WOF₄ in P-1, on the r2SCAN+rVV10 structure by RPA → ΔHf -2.55 eV/atom [lab value: WOF4 (C2/m): formation enthalpy -1407 kJ/mol, or -2.43 eV/atom (298 K)]
MoBr₃ in Pmmn by revPBE (remark: it relaxed far from the starting structure) → spin magnetic moment μS on the molybdenum atom 1.69 μ_B
ThOTe in P4/nmm, on the r2SCAN structure by LAK (remark: it relaxed far from the starting structure) → theoretical band-gap energy 1.26 eV [lab value: optical gap 1.45 eV (at an unstated temperature, by optical absorption, on a single crystal)]
half-Heusler SnPtMn by LAK → V/N 21.0 Å³/atom [lab value: volume 20.47 Å³/atom (diffraction)]
PbTl₄Te₃ in I4/mcm by PBE0 → V/N 33.4 Å³/atom [lab value: volume 31.96 Å³/atom (diffraction)]
In₂SrAs₂ in P6₃/mmc by r²SCAN+D4 → shear modulus of a randomly oriented polycrystal 33.3 GPa, isotropic Young's modulus 82.1 GPa, ν_iso 0.235, elastic stiffness coefficient c11 98.2 GPa, elastic stiffness coefficient c12 28.2 GPa, elastic stiffness coefficient c13 28.9 GPa
Ti₃Na₂O₇ in P2₁/m, on the r2SCAN structure by DD-r²SCANH → theoretical band-gap energy 5.78 eV [lab value: optical gap 3.7 eV (pristine, undoped, UV-vis diffuse reflectance)]
Na₂B₈O₁₃ in P2₁/c by PBEsol → theoretical band-gap energy 5.44 eV
monoclinic NiP₂ by rev-vdW-DF2 → a-axis lattice constant 6.420 angstrom, lattice parameter b 5.611 angstrom, cell length c 5.623 angstrom, angle between the a and c axes 119.56 degrees [lab value: a = 6.374, b = 5.616, c = 5.629 Å (single crystal, 100 K, single-crystal X-ray diffraction, on the paper's own axes)]
In₂Na₂GeS₆ in Cc, on the r2SCAN+rVV10 structure by mBJ → theoretical band-gap energy 3.46 eV [lab value: band gap 3.17 eV (powder, 298 K, UV-vis diffuse reflectance)]
B20 RuGe in P213 by r²SCANh → V/N 14.1 Å³/atom
CdCl2 in R-3m by vdW-DF3-opt2 → ΔHf -1.26 eV/atom [lab value: formation enthalpy -391 kJ/mol (298 K, thermochemical tables)]
rutile MgF2 in P42/mnm by r2SCAN (remark: the highest polar mode's) → frequency of the q = 0 transverse optical mode 461 cm⁻¹
Ni₂Si in Pnma by r²SCAN+D4 → ΔHf -0.56 eV/atom [lab value: formation enthalpy -34.1 kcal/mol, or -0.493 eV/atom (orthorhombic, 298 K)]
ZrSe₃ in P2₁/m by RPBE (remark: of the electrons alone, at long wavelengths) → refraction index 2.72, double refraction 1.22
Ti₂Sm₂O₅S₂ in I4/mmm by PBE (remark: 4f levels left out) → theoretical minimum vertical gap between the valence and conduction bands 0.83 eV [lab value: band gap 2.0 eV (approximate value)]
hexagonal WC by PBE0 → shear modulus of a randomly oriented polycrystal 326 GPa, isotropic Young's modulus 780 GPa, ν_iso 0.197, elastic stiffness coefficient c11 794 GPa, elastic stiffness coefficient c12 254 GPa, elastic stiffness coefficient c13 176 GPa [lab value: shear modulus 274 GPa (δ-WC, hexagonal), Young's modulus 696 GPa (simple hexagonal), Poisson's ratio 0.22 (298 K), C11 720 GPa (single crystal, ultrasonic pulse-echo), C12 254 GPa (single crystal, ultrasonic pulse-echo), C13 267 GPa (single crystal)]
chalcopyrite GaLiTe₂ by PBEsol → V/N 29.4 Å³/atom
zircon-type VNdO₄ by RPBE → ω_max(Γ) with LO-TO splitting 897 cm⁻¹
Ir₂Lu in Fd-3m by r²SCAN+D4 → a-axis lattice constant 7.444 angstrom [lab value: a = 7.46 Å (diffraction)]
Ga₂Au in Fm-3m by optB86b-vdW → a-axis lattice constant 6.164 angstrom [lab value: a = 6.075 Å (fluorite type)]
olivine Co₂SiO₄ by r²SCANh → bulk modulus B0 155 GPa [lab value: bulk modulus 148.2 GPa (olivine, single crystal, 298 K, adiabatic, Hill average of single-crystal constants, resonance)]
CaWO4 in I41/a by r²SCANh → a-axis lattice constant 5.233 angstrom, cell length c 11.321 angstrom [lab value: a = 5.243, c = 11.374 Å (scheelite)]
Y-123 (Cu₃YBa₂O₇) by BEEF-vdW → bulk modulus B0 102 GPa [lab value: bulk modulus 125 GPa (adiabatic; optimal oxygen content, O7-δ)]
SnAg₂BaS₄ in I222 by HSE06 → theoretical band-gap energy 1.47 eV [lab value: band gap 1.77 eV (powder, UV-Vis-NIR diffuse reflectance)]
Mn2ZnAs2 in P-3m1 by r2SCAN → V/N 20.1 Å³/atom [lab value: volume 19.13 Å³/atom (diffraction)]
tetragonal InTlSe₂ in I4/mcm by vdW-DF-cx → bulk modulus B0 31 GPa
high-temperature monoclinic MoBi₂O₆ by BLYP (remark: it relaxed far from the starting structure) → static dielectric constant 33.4
vacancy-ordered double perovskite Cs₂TeBr₆ in Fm-3m, on the r2SCAN+rVV10 structure by HSE06 → theoretical minimum vertical gap between the valence and conduction bands 2.81 eV
La₁₀OSe₁₄ in I4₁/acd by LAK → V/N 28.3 Å³/atom [lab value: volume 26.52 Å³/atom (153 K, diffraction)]
TiB in Pnma by PBE+D3 → magnetic moment 0.00 μB/atom
orthorhombic FeLuO₃ in Pnma by r²SCAN0 → V/N 10.8 Å³/atom [lab value: volume 10.94 Å³/atom (diffraction)]